DFT results

Q: What does r2SCAN give for Ti2TaNbCu8 [C2/m] (+2% biaxial strain in the (010) plane)?
A: The lattice constant a is 8.655 Å, the lattice constant b is 5.029 Å, the lattice constant c is 8.652 Å, the density is 8.941 g/cm³, the mean distance to the nearest neighbour is 2.500 Å and the shortest distance from Ta to its first shell of neighbours is 2.514 Å.

Task: estimate the HSE06 result for ordered Mg0.5Hg0.5S [I-42d].
Answer: lattice constant a 5.770 Å, lattice constant c 11.64 Å, density 4.955 g/cm³, mean distance to the nearest neighbour 2.479 Å and mean distance from Hg to its 4 nearest neighbours 2.563 Å

Task: estimate the r2SCAN result for Ga2AlP2As [Imm2].
Answer: lattice constant a 3.908 Å, lattice constant b 11.72 Å, lattice constant c 5.526 Å, density 3.979 g/cm³, mean distance to the nearest neighbour 2.375 Å and shortest distance from As to its first shell of neighbours 2.430 Å

When AgC2S2O6F6 (P-1) is measured, a = 4.912, b = 5.114, c = 11.033 Å (on the paper's own axes).
Task: estimate the r2SCAN+D3(BJ) result for AgC2S2O6F6 [P-1].
Answer: lattice constant a 4.887 Å, lattice constant c 10.89 Å, density 2.936 g/cm³, mean distance to the nearest neighbour 1.437 Å and mean distance from S to its 3 nearest neighbours 1.458 Å

Task: estimate the r2SCAN result for RaMgPH [P3m1].
Answer: lattice constant a 4.467 Å, lattice constant c 5.302 Å, density 5.115 g/cm³, mean distance to the nearest neighbour 2.267 Å, shortest distance from Mg to its first shell of neighbours 1.904 Å and longest distance from Mg to its first shell of neighbours 1.904 Å

Task: estimate the r2SCAN result for CuAg2C3N3S3 [Cm] ((001) plane strained biaxially by +2.4%).
Answer: lattice constant a 7.258 Å, lattice constant b 12.55 Å, lattice constant c 6.031 Å, density 2.947 g/cm³, mean distance to the nearest neighbour 1.523 Å and shortest distance from S to its first shell of neighbours 1.659 Å

Q: What does r2SCAN give for NbSn [P2_13]?
A: The lattice constant a is 5.446 Å, the density is 8.702 g/cm³ and the mean distance to the nearest neighbour is 2.764 Å.

Task: estimate the r2SCAN result for Ag2CuAsSe4 [I-4].
Answer: lattice constant a 5.971 Å, lattice constant c 10.92 Å, density 5.715 g/cm³ and mean distance to the nearest neighbour 2.453 Å